Calculated properties

Al3SbAs2O12 (space group C2) / SevenNet-l3i5 (machine-learned potential) / incompressibility 28 GPa
Sb2TeSe (space group P3m1), on the lattice of Bi2TeSe / PBE+D3(BJ) / incompressibility 21 GPa
zincblende ZnSe / PBE+D3 / incompressibility 64 GPa [experiment: bulk modulus 62.5 GPa]
cubic ZrIr4Zn (space group F-43m) / SevenNet-l3i5 (machine-learned potential) / incompressibility 248 GPa
CsCl-type SiRu / PET-OMat-S (machine-learned potential) / incompressibility 249 GPa
HfV3N4 (space group P4/mmm) / GFN1-xTB (tight binding) / incompressibility 206 GPa
rhombohedral LiInO2 (space group R-3m) / MACE-MPA-0 (machine-learned potential) / incompressibility 94 GPa
Zr2CAl MAX phase (space group P63/mmc) / GGA-PBEsol / incompressibility 132 GPa
trigonal Ga3PAsSb (space group P3m1) / PET-OMAD-S (machine-learned potential) / incompressibility 61 GPa
trigonal ZrMoCN (space group P3m1) / SevenNet-l3i5 (machine-learned potential) / incompressibility 288 GPa
wurtzite HgS, constrained to the CdS lattice / PET-OMAD-S (machine-learned potential) / incompressibility 65 GPa [experiment: unstrained HgS (cinnabar, P3121): bulk modulus 19.4 GPa (diamond-anvil powder XRD)]
tetragonal CsV2P2 (space group I4/mmm) / MACE-MPA-0 (machine-learned potential) / incompressibility 46 GPa
rhombohedral RuFe3Sn4 (space group R3) / PET-OMat-S (machine-learned potential) / incompressibility 81 GPa
YSi2NbO8 (space group I-4) / SevenNet-0+D3(BJ) (machine-learned potential) / incompressibility 186 GPa
orthorhombic WTi3Si4 (space group Pmm2) / PET-MAD-S 1.6 (machine-learned potential) / incompressibility 148 GPa
rhombohedral Li2NbBiO6 (space group R3) / SevenNet-0 (machine-learned potential) / incompressibility 64 GPa
trigonal HgZn3S3Se (space group P3m1) / PET-OMat-S (machine-learned potential) / incompressibility 58 GPa
cubic ZnSc2O4 (space group Fd-3m) / MACE-MPA-0 (machine-learned potential) / incompressibility 158 GPa
monoclinic Sc3Y3AlN7 (space group Cm) / PET-MAD-S 1.6 (machine-learned potential) / incompressibility 161 GPa
wurtzite GaAs (space group P63mc) / DFT-LDA / incompressibility 74 GPa [experiment: GaAs (F-43m): bulk modulus 74.8 GPa]
tetragonal Pb2TiNbO6 (space group P4/mmm) / GGA-PBEsol / incompressibility 191 GPa
hexagonal close-packed Ru / GGA-PBEsol / incompressibility 349 GPa [experiment: bulk modulus 316 GPa]
PtAs2 (space group Pa-3) / GGA-PBE / incompressibility 136 GPa [experiment: bulk modulus 224 GPa (cubic pyrite, powder, synchrotron X-ray diffraction in diamond anvil cell)]
tetragonal Cs2AgYBr6 (space group P4/mmm) / PET-OMat-S (machine-learned potential) / incompressibility 14 GPa
trigonal Bi6TeSe5 (space group P3m1) / GFN1-xTB (tight binding) / incompressibility 57 GPa
cubic Rh2P (space group Fm-3m), constrained to the Rh2As lattice / GGA-PBEsol / incompressibility 147 GPa
trigonal Ti2NbCN2 (space group P3m1) / PET-OMAD-S (machine-learned potential) / incompressibility 264 GPa
cubic KMnH3 (space group Pm-3m) / GGA-PBEsol / incompressibility 50 GPa
zincblende AlP / DFT-LDA / incompressibility 90 GPa [experiment: bulk modulus 95 GPa]
PtAgAu2 (space group P2/m) / MACE-MPA-0 (machine-learned potential) / incompressibility 142 GPa
PbGeO3 (space group Cmcm) / r2SCAN+rVV10 / incompressibility 123 GPa [experiment: PbGeO3 (Pm-3m): bulk modulus 196 GPa (powder, Birch-Murnaghan fit to diamond-anvil-cell P-V data)]
CaSc2SnO6 (space group R-3) / GGA-PBE / incompressibility 124 GPa